compound; space group; case; experimental value; functional; remark; result
CaAgTeCl; R3̄m; -; -; rev-vdW-DF2; -; me* 0.25 mₑ
Cs₂MnCl₄; I4/mmm; -; -; LDA; not the ground state; me* 1.43 mₑ
ordered Hf₀.₂₅Ti₀.₇₅Al₂; Cm; -; -; r2SCAN; -; mean distance between the hafnium site and the 12 closest atoms 2.865 Å
Sr₂MgIn₃; Cm; -; -; r2SCAN+rVV10; -; N(E) within ~0.2 eV of EF 0.366 states/eV per atom
Ti₂ZrSe₄Te₂; P3̄m1; -; -; vdW-DF2; -; formation energy -1.1 eV atom⁻¹
Fe₉Al₂Ga; C2/m; ordered C2/m structure; -; MACE-MPA-0 (machine-learned potential); -; "shear modulus (VRH average) 67.13 GPa; VRH Young's modulus 178.1 GPa; frequency of the highest optical mode at Γ in the computed cell 344.5 cm⁻¹; E − E(Immm ordering) -0.717 meV per atom; Poisson's ratio (Voigt–Reuss–Hill average) 0.327; isotropic aggregate VP 6.044 km s⁻¹"
B11 TiAg; -; uniaxial [110] strain of +1.6%, laterally clamped; -; HSE06; doubtful; average electron speed at the Fermi level 5.353 10⁵ m/s
TiSn₃S₇Se; R3m; uniaxial [0001] strain of +2%, laterally clamped; -; evGW@r2SCAN; -; calculated energy gap 1.7 eV
C₁₂H₈O₄S₄; C222₁; (001) plane strained biaxially by +2.4%; -; BLYP+D3; -; calculated energy gap 1.5 eV
Ca2TaSnO6; R3; -; -; MACE-MPA-0 (machine-learned potential); -; bulk modulus B 95 GPa
Pb₃HgTe₄; R3̄m; -; -; TPSS; doubtful: the gap is so narrow that the bands may be crossed or inverted; calculated energy gap 0.1 eV
LaCuGe; P6̄m2; -; -; MACE-MPA-0 (machine-learned potential); -; V/N 23 Å^3/atom
MgNi₂Te₃; P6₃22; (0001) plane strained biaxially by +0.8%; -; WC; -; calculated energy gap 0.0 eV
ZnS; P3m1; (112̄0) plane strained biaxially by -0.8%; unstrained ZnS (10-layer polytype, P63mc): volume 19.76 Å³/atom (diffraction); PBEsol; -; V/N 19 Å^3/atom
Po₃AsP; P2/c; (100) plane strained biaxially by +1.5%; -; rev-vdW-DF2; -; V/N 30 Å^3/atom
ordered Ga₀.₇₅Al₀.₂₅P₀.₂₅As₀.₇₅; Pmm2; uniaxial [100] strain of +3%, laterally clamped; -; PBEsol+D3(BJ); -; "total energy per atom referenced to zero strain 8.618 meV per atom; uniaxial stress (tension positive) 4.141 GPa"